We ran LAK on cubic perovskite SZO and found that its bulk modulus B is 163 GPa. As measured, SrZrO3 (Pnma) has a bulk modulus of 157 GPa (powder, quoted from McKnight et al. and Knight and Bull).

When TiNb$_7$N$_8$ [Pmmm, orthorhombic] is calculated with PET-OMAD-S (machine-learned potential), the bulk modulus B is 321 GPa.

We ran SevenNet-0+D3(BJ) (machine-learned potential) on VCr2AlO6 [R3] (remark: not the ground state) and found that its bulk modulus B is 203 GPa.

We ran PET-OMat-S (machine-learned potential) on Mn$_2$Ni [I4/mmm, tetragonal] (remark: not the ground state) and found that its bulk modulus B is 112 GPa.

We ran PET-OMat-S (machine-learned potential) on fcc palladium and found that its bulk modulus B is 159 GPa. Experiment gives it a bulk modulus of 184 GPa (fcc).

We ran MACE-MPA-0 (machine-learned potential) on AlCNi$_3$ [Pm$\bar{3}$m, cubic] (constrained to the MgCNi$_3$ lattice) and found that its bulk modulus B is 163 GPa.

When Cd$_3$ZnSeTe$_3$ [R3m, rhombohedral] is calculated with Stillinger-Weber (force field), the bulk modulus B is 49 GPa.

When InMnBr$_3$ [R3m, rhombohedral] is calculated with PBEsol (remark: not the ground state), the bulk modulus B is 28 GPa.

We ran EAM (force field) on FePtNi$_3$ [I4mm, tetragonal] and found that its bulk modulus B is 164 GPa.

When Ni [Fm-3m] is calculated with PBEsol, the bulk modulus B is 232 GPa. Measurements on it find a bulk modulus of 186 GPa (300 K).

When Ge$_2$N$_2$O [Cmc2$_1$, orthorhombic] is calculated with PBE, the bulk modulus B is 80 GPa.

We ran PET-OMat-S (machine-learned potential) on CoCuSn$_2$ [Pmn2$_1$, orthorhombic] and found that its bulk modulus B is 94 GPa.